argentic oxide (P21/c); r2SCANh; calculated least direct gap: 1.07 eV; calculated band gap with spin-orbit coupling: 0.79 eV; density: 7.60 g/cm³; energy above competing phases: 35 meV/atom [measured: band gap 0.7 eV (monoclinic), density 7.44 g/cm³ (298 K)]
Na2SnS2 (Pbcn); HSE06; calculated least direct gap: 2.89 eV; calculated band gap with spin-orbit coupling: 2.89 eV
SiAsSe (Pnna); HSE06+D3; calculated least direct gap: 2.80 eV; density: 4.39 g/cm³; energy above competing phases: -5 meV/atom
GaSiO3 (P-31m); HSE06; calculated least direct gap: 5.27 eV
Mg4Te3Se (P-4m2); HSE06; calculated least direct gap: 3.06 eV; calculated band gap with spin-orbit coupling: 2.78 eV
CdBeS2 (I-42d); HSEsol; calculated least direct gap: 3.54 eV; density: 4.16 g/cm³; energy above competing phases: 36 meV/atom
Sr2Ti6O11N2 (Cm); r2SCANh; calculated least direct gap: 2.97 eV; calculated band gap with spin-orbit coupling: 2.97 eV; density: 4.28 g/cm³; energy above competing phases: 36 meV/atom
MgZnTe2 (P-4m2); HSEsol; calculated least direct gap: 2.47 eV; calculated band gap with spin-orbit coupling: 2.17 eV; density: 4.70 g/cm³; energy above competing phases: 18 meV/atom
SrTiN2 (P4/nmm); r2SCAN+rVV10; calculated least direct gap: 1.16 eV [measured: band gap 1.63 eV (polycrystal, optical absorption edge)]
CsLiZnSe2 (I-4m2); r2SCAN; calculated least direct gap: 2.50 eV
Li3AlMo2O6(AsO4)2 (P-1); HSE06; calculated least direct gap: 4.49 eV; calculated band gap with spin-orbit coupling: 4.49 eV
Sr2GeSe2S2 (Ama2); r2SCAN+rVV10; calculated least direct gap: 2.58 eV
GaPSe2S2 (P222); HSE06; calculated least direct gap: 2.82 eV
Cd3InAlO6 (R3m); HSE06; calculated least direct gap: 1.59 eV
α-nickel(II) molybdate; r2SCAN+U; calculated least direct gap: 3.20 eV [measured: smallest direct gap 2.99 eV (single crystal, 295 K, optical absorption)]
spinel mercury thioindate; r2SCAN; calculated least direct gap: 1.19 eV [measured: smallest direct gap 1.75 eV (optical reflection)]